Simulation summary

MoZr3Si2Ge2 in #25 | GGA-PBEsol | formation energy -0.47 eV/atom
CaGe3S4 in #6 | r²SCAN+rVV10 (remark: doubtful: this method may have relaxed the cell to another structure than the given one) | mean electron effective mass 0.28 m_e
AgHg2InS4 in I-42m, +2% uniaxial strain along [001] | SOGGA | energy relative to the unstrained cell 0.742 meV/atom | uniaxial stress, positive in tension 0.505 GPa
Ru2YP2 in #139 | r2SCAN meta-GGA | formation energy -1.14 eV/atom
hexagonal close-packed Ni, shear strain of +1.5% between the [1-100] and [11-20] directions | r²SCAN+SOC | density of states within about 0.2 eV of the Fermi level 1.506 states/eV per atom | largest spin moment on one atom 0.695 μB | largest orbital moment on one atom, in size 0.049 μB; vs measured: unstrained Ni (Fm-3m): ordered moment = 0.6 μB (for Ni, reduced to saturation at 0 K)
Sn2Hf3S5Se5 in #156 | SOGGA (remark: doubtful: the gap is so narrow that the bands may be inverted) | hole mass (harmonic mean over directions) 0.251 m_e
MgCdF4 in I41md | GGA-PBEsol (remark: doubtful) | hole mass (harmonic mean over directions) 2.338 m_e
SiP in #166, 1.5 GPa | DFT-LDA | lowest optical phonon at the zone centre (negative if imaginary) 101.4 cm⁻¹
In2S3 in #44, -1% [100] uniaxial strain | GGA-PBEsol | volume 25.4 Å³/atom; vs measured: unstrained In2S3 (R-3c): volume = 21.83 Å³/atom (diffraction)
AuAgBr2Cl2 in #2, biaxial ε∥ = -4.5%, (001) plane | rVV10 | volume 25.3 Å³/atom
BaCu2O3 in Cmmm | GGA-PBEsol | lowest optical phonon at the zone centre (negative if imaginary) 90.78 cm⁻¹
PdB in #63 | DFT-LDA | computed band gap 0.00 eV